{"compound": "rhombohedral palladium dioxide", "space_group": "R-3m", "method": "r²SCAN+rVV10", "incompressibility [GPa]": 85}
{"compound": "La2Ag2Al", "space_group": "C2/m", "method": "DFT-r2SCAN", "incompressibility [GPa]": 54}
{"compound": "cubic Ga7 Ir3", "space_group": "Im-3m", "method": "DFT-r2SCAN", "incompressibility [GPa]": 133}
{"compound": "orthorhombic Co3 Ni1 V12", "space_group": "Pmmm", "method": "DFT-r2SCAN", "incompressibility [GPa]": 225}
{"compound": "cubic Cu1 In1 Mg1 Pd1", "space_group": "F-43m", "method": "DFT-r2SCAN", "incompressibility [GPa]": 108}
{"compound": "monoclinic Sb1 Sc5 Te5", "space_group": "C2/m", "method": "r²SCAN+rVV10", "incompressibility [GPa]": 58}
{"compound": "monoclinic Bi4 La2 Sc1 Y1", "space_group": "P2/m", "method": "r²SCAN+rVV10", "incompressibility [GPa]": 57}
{"compound": "monoclinic Al3 Cu2 Y2", "space_group": "C2/m", "method": "DFT-r2SCAN", "incompressibility [GPa]": 90}
{"compound": "tetragonal Fe1 Mg1 Rh4 Zn2", "space_group": "P4/mmm", "method": "DFT-r2SCAN", "incompressibility [GPa]": 179}
{"compound": "Sr2InSn", "space_group": "Fm-3m", "method": "DFT-r2SCAN", "incompressibility [GPa]": 32}
{"compound": "hexagonal In1 Rh1 Zr1", "space_group": "P-62m", "method": "DFT-r2SCAN", "incompressibility [GPa]": 134}
{"compound": "monoclinic Ca1 Hf1 O7 Si2", "space_group": "C2", "method": "DFT-r2SCAN", "incompressibility [GPa]": 152}
{"compound": "tetragonal As3 Ga1 Ir4 La2", "space_group": "P-4m2", "method": "DFT-r2SCAN", "incompressibility [GPa]": 163}
{"compound": "Pt12In3Ga", "space_group": "P4/mmm", "method": "DFT-r2SCAN", "incompressibility [GPa]": 224}
{"compound": "tetragonal Au1 Ba1 Ge2 Zn1", "space_group": "I-4m2", "method": "DFT-r2SCAN", "incompressibility [GPa]": 67}
{"compound": "cubic In1 Li1", "space_group": "Fd-3m", "method": "DFT-r2SCAN", "incompressibility [GPa]": 40, "observed": "bulk modulus 39 GPa (NaTl type)"}
{"compound": "Ir4PdGa5", "space_group": "P4/mmm", "method": "DFT-r2SCAN", "incompressibility [GPa]": 220}
{"compound": "orthorhombic B6 Sc1 Ta4", "space_group": "Cmmm", "method": "DFT-r2SCAN", "incompressibility [GPa]": 276}
{"compound": "BaY2TiN4", "space_group": "Cmcm", "method": "DFT-r2SCAN", "incompressibility [GPa]": 131}
{"compound": "ScMgIn", "space_group": "P63/mmc", "method": "DFT-r2SCAN", "incompressibility [GPa]": 63}
{"compound": "tetragonal yttrium tetraboride", "space_group": "P4/mbm", "method": "DFT-r2SCAN", "incompressibility [GPa]": 183, "observed": "bulk modulus 185 GPa (powder, high-pressure X-ray diffraction)"}
{"compound": "hexagonal As1 C1 Hf1 Ta1", "space_group": "P63mc", "method": "DFT-r2SCAN", "incompressibility [GPa]": 208}
{"compound": "orthorhombic Al10 Gd1 Ru2", "space_group": "Cmcm", "method": "DFT-r2SCAN", "incompressibility [GPa]": 123}
{"compound": "Mg5Rh4Cu", "space_group": "P4/mmm", "method": "DFT-r2SCAN", "incompressibility [GPa]": 115}
{"compound": "tetragonal Al4 Pd5 Zr1", "space_group": "P4/mmm", "method": "DFT-r2SCAN", "incompressibility [GPa]": 165}
{"compound": "AuAsF6", "space_group": "Ia-3", "method": "DFT-r2SCAN", "incompressibility [GPa]": 41}
{"compound": "BaRh2In2", "space_group": "C2/m", "method": "DFT-r2SCAN", "incompressibility [GPa]": 59}
{"compound": "tetragonal Cl1 F4 N1 O1", "space_group": "I4cm", "method": "r²SCAN+rVV10", "incompressibility [GPa]": 26}
{"compound": "orthorhombic Al2 Ga1 Hf3 Ni1 Pt2", "space_group": "Amm2", "method": "DFT-r2SCAN", "incompressibility [GPa]": 171}
{"compound": "monoclinic lanthanum pentaphosphide", "space_group": "P21/m", "method": "DFT-r2SCAN", "incompressibility [GPa]": 49}
{"compound": "rhombohedral Ir1 Mg2 Ni3", "space_group": "R-3m", "method": "DFT-r2SCAN", "incompressibility [GPa]": 153}
{"compound": "orthorhombic Ag3 F6 S1", "space_group": "Cmc21", "method": "r²SCAN+rVV10", "incompressibility [GPa]": 34}